Simulation summary

According to r2SCAN+D4, F8 Si1 Sr2 [No. 12] has a static dielectric constant of 5.9.

At the r2SCAN level, zinc orthostannate (Zn2SnO4) [No. 74] (remark: doubtful) shows a static dielectric constant of 14.0.

At the r2SCAN level, hexagonal zinc metatitanate (+2.25% uniaxial strain along [0001], other dimensions held) shows a static dielectric constant of 26.3. In the lab, unstrained ZnTiO3 (R-3) shows a static permittivity of 19 (microwave dielectric resonator).

According to r2SCAN+D4, ordered BaSe0.25Te0.75 [No. 47] (-2.4% biaxial strain in the (001) plane) has a static dielectric constant of 11.8.

According to PBEsol, LiNbO3 [P-1] has a static dielectric constant of 16.2. Measurements on LiNbO3 (R3c) find a static permittivity of 28 (single crystal, 298 K, component along modulating field).

According to r2SCAN+D3(BJ)-ATM, K2MgGeS4 [I-42m] has a static dielectric constant of 7.2.

According to PBEsol, Ca3GeF2 [Cmcm] (on the lattice of Ca3SnF2) (remark: doubtful) has a static dielectric constant of 35.5.

According to PBEsol, F6 Li1 Na1 Sn1 [No. 149] has a static dielectric constant of 7.6.

According to LDA, C1 N1 [No. 58] has a static dielectric constant of 6.6.

According to PBEsol, GeSn2SiO8 [Cmm2] has a static dielectric constant of 14.4.

At the PBEsol level, Cu1 K1 Li4 O2 Se1 [No. 123] shows a static dielectric constant of 14.4.

According to r2SCAN+D3(BJ)-ATM, Fr1 Se2 Y1 [No. 166] has a static dielectric constant of 11.8.

At the PBEsol level, magnesium germanium nitride (MgGeN2) [No. 166] shows a static dielectric constant of 21.8.

At the r2SCAN level, Ca5MgS6 [C2/m] shows a static dielectric constant of 12.6.

According to r2SCAN, I1 Li6 O5 Sb1 [No. 216] (on the lattice of Li6PO5I) has a static dielectric constant of 8.2.

According to PBEsol, Cu1 La2 Li1 O2 S2 [No. 115] (+0.8% biaxial strain in the (100) plane) has a static dielectric constant of 19.9.

At the PBEsol level, As4 Be1 Cd1 Si2 [No. 82] (remark: doubtful) shows a static dielectric constant of 14.1.

According to r2SCAN, In4 O8 Sn1 [No. 12] (-1.6% uniaxial strain along [001]) has a static dielectric constant of 10.2.

At the PBEsol level, Br2 Cl1 I1 K4 [No. 82] (+2.25% biaxial strain in the (001) plane) shows a static dielectric constant of 3.6.

At the PBEsol level, wolframite-type scandium tantalate (-1% uniaxial strain along [100]) shows a static dielectric constant of 23.6.

According to PBEsol, strontium yttrium oxide (SrY2O4) [No. 63] has a static dielectric constant of 19.5. Experimentally, SrY2O4 (Pnma) has a static permittivity of 15.4 (polycrystal, microwave measurement at 11 GHz).

At the PBEsol level, Be1 Se2 Zn1 [No. 122] (+3% shear strain between [110] and [001]) shows a static dielectric constant of 9.2.

At the PBEsol level, Cd1 S1 Se1 Zn1 [No. 8] (+1% biaxial strain in the (001) plane) (remark: doubtful) shows a static dielectric constant of 10.1.

At the PBEsol level, Na2BaS2 [P-3m1] shows a static dielectric constant of 9.9.